Calculated properties

r2SCAN meta-GGA gives tetragonal NpPd2Si2 in I4/mmm, No. 139 a computed energy band gap of 0.0 eV.

r2SCAN meta-GGA predicts that the (101) tetragonal ThFeIr2 surface in P4/mmm, No. 123 has an E_surf of 1.1 J m⁻².

HSE06 hybrid DFT gives MgHg4Te5 in I-4m2 a computed energy band gap of 0.5 eV.

r2SCAN+rVV10, against HSE06's band edges predicts that a Cu(i) center in triclinic Sb8Se9S3 in P-1, No. 2 has a depth of the donor charge transition level from the CBM of 0.35 eV, a defect acceptor level above the valence band edge of 1.14 eV and an ionisation energy of the defect's deepest level with respect to the closer band edge of 0.35 eV.

r2SCAN meta-GGA gives the (100) tetragonal Sr5Cu2O8 surface in I4/mmm, No. 139 (remark: on (100), with the saddle 0.04 eV below the gas) a r2SCAN H2(g) dissociative chemisorption barrier of 0 eV.

r2SCAN meta-GGA gives orthorhombic Y3Co3Cu in Cmcm, No. 63 an enthalpy of formation of -0.1 eV per atom.

r2SCAN meta-GGA gives LaSnSbO6 in P312 an enthalpy of formation of -2.4 eV per atom.

r2SCAN meta-GGA gives tetragonal Ba3HfTa4O15 in P4/mbm, No. 127 an enthalpy of formation of -3.3 eV per atom.

derived from a search for surface states (r2SCAN+rVV10) predicts that spinel Y2CdSe4 in Fd-3m (remark: may differ on a face or cut of like energy) has a surface-to-bulk band gap ratio (semilocal DFT) of 71 %.

r2SCAN+U gives TmCu4Al7O16 in P2/m an enthalpy of formation of -2.6 eV per atom.

DD-r2SCANH with spin-orbit coupling predicts that tetragonal Be2SnGeP4 in I-4, No. 82 has a difference between the lowest direct and fundamental band gaps (E_dir − Eg) in DD-r2SCANH of 0.27 eV.

r2SCAN meta-GGA predicts that the (100) surface of GeIrSe in P21 has a vacuum work function of 5.0 eV.

r2SCAN+rVV10 gives the (001) tetragonal Na3Mg2F7 surface in I4/mmm, No. 139 an E_surf of 0.5 J m⁻².

G0W0 from r2SCAN gives rhombohedral HgInPSe in R3m, No. 160 a computed G₀W₀ gap of 0.58 eV.

r2SCAN meta-GGA predicts that rhombohedral Ni3Pt4 in R3, No. 146 has a density of 16.70 g/cm^3, a decomposition energy (negative if stable) of 48 meV/atom, a cohesive energy (E_coh) of 5.32 eV per atom and a DOS at the Fermi level of 0.98 per eV per atom.

band alignment in G0W0 (on r2SCAN's bands) gives the (10-10) hexagonal ScAlCO surface in P63mc, No. 186 a G0W0 ionization potential of 4.86 eV and an E_vac − E_CBM (G0W0, most stable face) of 2.29 eV.

r2SCAN meta-GGA predicts that interstitial Ni in orthorhombic Fe3B in Pnma (remark: with one B atom pushed out of its site) has a relaxation volume of one Ni interstitial of 15.9 Å³.

r2SCAN+rVV10 predicts that the (001) surface of KCuIn2Se4 in Cmcm has an E_surf of 0.3 J m⁻².

HSE06 hybrid DFT predicts that triclinic CaPt7(SO4)8 in P-1, No. 2 has a magnetic moment per atom of 0.0 Bohr magnetons per atom.

r2SCAN meta-GGA predicts that monoclinic Sc8Ni2Ru in C2/m, No. 12 has a shear modulus G of 28 GPa and a modulus of elasticity of 75 GPa.

r2SCAN meta-GGA predicts that orthorhombic Ba2Sc2O5 in Ima2, No. 46 has a computed energy band gap of 3.2 eV.

the study of doping limits (r2SCAN+rVV10, against HSE06's band edges) gives orthorhombic In5As3Se3 in Pmm2, No. 25 an n-type dopability limit below the conduction-band minimum (CBM) of -0.43 eV and a p-type doping limit above the VBM of 0.46 eV.

PBEsol, with HSE06's band energies predicts that tetragonal Cd4BeTe5 in I-4, No. 82 (carriers: electrons) has a mobility of electrons along the most favourable axis, calculated with full matrix elements of 1000 cm2/V·s, a μe ⊥ c (tetragonal, trigonal or hexagonal) of 990 cm2/V·s, an electron mobility μn parallel to c (tetragonal, trigonal or hexagonal symmetry) of 1000 cm2/V·s, an electron mobility weighted by the density-of-states effective mass to the power 3/2 of 42 cm2/V·s, an electron momentum relaxation time of 74 fs and a magnitude of the thermoelectric power α for electron doping of 10¹⁸ cm⁻³ within that model of 220 μV K⁻¹.

HSE06 hybrid DFT predicts that Zr2N2Se in P63/mmc has a volume of 15 A^3/atom.

r2SCAN+rVV10 gives monoclinic Sc5GeS5 in C2/m, No. 12 a bulk modulus B0 of 86 GPa.

r2SCAN meta-GGA gives SrPt3Ge in P4/nmm a computed energy band gap of 0.0 eV.

r2SCAN+rVV10 predicts that stannite-type Cu2HgSiTe4 has a volume of 28 A^3/atom.

r2SCAN meta-GGA gives tetragonal Ba3In2O6 in I4/mmm, No. 139 a density of 6.40 g/cm^3, a decomposition energy (negative if stable) of -16 meV/atom and a cohesive energy (E_coh) of 4.94 eV per atom.

rev-vdW-DF2 predicts that monoclinic Po(NS)(NS2)7(AsF6)8 in Cm, No. 8 has a magnetic moment per atom of 0.0 Bohr magnetons per atom.

r2SCAN+rVV10 predicts that monoclinic RhGa15Bi8P8 in C2, No. 5 has a bulk modulus B0 of 63 GPa.

a hybrid's calculation of manganese's light (HSE06 ΔSCF on r2SCAN+U's structure, scaled to measurement) predicts that CdI2-type MgI2 in P-3m1 has a Mn²⁺ photoluminescence (PL) energy of 1.876 eV.

r2SCAN meta-GGA predicts that monoclinic Au3HfTe4 in C2/m, No. 12 has a bulk modulus B0 of 22 GPa.